{"compound": "BiSb3Se3Te3", "space_group": "#8", "system": "Cl at the Se position (Cl_Se) (next to 6 Sb), 1 in 9", "method": "PBE+D3(BJ)", "theoretical occupied-unoccupied gap [eV]": 0.000}
{"compound": "VN", "system": "(11-20)-oriented film, about 8 Å thick, with W for the outermost V", "method": "RPBE", "remark": "doubtful", "work function Φ [eV]": 4.68}
{"compound": "In3N2As", "space_group": "#44", "system": "(100) surface, 7.5 Å film", "method": "DFT (LDA)", "remark": "doubtful: it includes the strain energy of another functional's geometry", "surface energy σ [J m-2]": 0.96}
{"compound": "Ni2InBi", "space_group": "Pmn21", "system": "(100) surface, 6.1 Å film", "method": "vdW-DF-cx", "work function Φ [eV]": 4.23}
{"compound": "AuSn2", "space_group": "I4/mmm", "method": "DFT-PBEsol", "cell volume per atom [Å³/atom]": 22.9, "experiment": "AuSn2 (Pbca): volume = 23.72 Å³/atom (diffraction)"}
{"compound": "NbWS3Se", "system": "Cl at the Se position (Cl_Se) in a sheet, 25% Cl", "method": "DFT-r2SCAN", "remark": "doubtful", "work function Φ [eV]": 5.93}
{"compound": "Chevrel-phase BaMo6S8", "method": "DFT-r2SCAN", "remark": "doubtful: the average over energy may be far from the value at the Fermi level itself, and can even change the other way", "electronic DOS in a window of about ±0.4 eV centered on the Fermi energy [states/eV per atom]": 0.460}
{"compound": "SnSb2S2Te2", "space_group": "R-3m", "method": "DFT-r2SCAN", "remark": "doubtful: the average over energy may be far from the value at the Fermi level itself, and can even change the other way", "electronic DOS in a window of about ±0.4 eV centered on the Fermi energy [states/eV per atom]": 0.351}
{"compound": "MoRe3S4Te4", "space_group": "#160", "system": "Sb at the Te position (Sb_Te) (next to 3 Re), 1 in 8", "method": "DFT-PBE", "lattice parameter a [Å]": 7.254, "c-axis lattice parameter [Å]": 17.59, "average distance from the dopant site to its 3 nearest neighbors [Å]": 2.775, "relative change in volume per atom [%]": 0.508}
{"compound": "Si6Ge3CSn2", "space_group": "#1", "system": "neutral Ge monovacancy (V_Ge) (next to 1 C), 36-atom cell, from the pure elements", "method": "DFT-r2SCAN", "remark": "doubtful: it includes the strain energy of another functional's geometry", "E_form [eV]": 0.79}
{"compound": "PbF2", "space_group": "P212121", "system": "(001) surface, 8.0 Å film", "method": "HSEsol", "theoretical band gap [eV]": 5.71, "experiment": "bulk PbF2 (Fm-3m): band gap = 5.84 eV (298 K, reflectance)"}
{"compound": "SbPbAsO6", "space_group": "#149", "system": "(11-20) surface, 5.2 Å film", "method": "DFT-r2SCAN", "average nearest-neighbor distance [Å]": 1.857, "film thickness measured between the outermost atomic centers [Å]": 4.188, "minimum interatomic distance [Å]": 1.662}
{"compound": "CaTe", "system": "(110)-oriented film, about 9 Å thick, with Mg for the outermost Ca", "method": "vdW-DF-cx", "EA [eV]": 4.02}
{"compound": "CsCl-type KBr", "system": "Cl at the Br position (Cl_Br), 1 in 16", "method": "DFT-r2SCAN", "substitutional energy [eV]": -0.24}
{"compound": "FeCoPd2", "space_group": "#47", "system": "(110) surface, 8.8 Å film", "method": "PW91", "remark": "doubtful: it includes the strain energy of another functional's geometry", "surface energy σ [J m-2]": 1.69}
{"compound": "AlCl3", "space_group": "#12", "system": "two-dimensional crystal, 2 layers", "method": "r²SCAN+rVV10", "valence band maximum below the vacuum level [eV]": 8.19}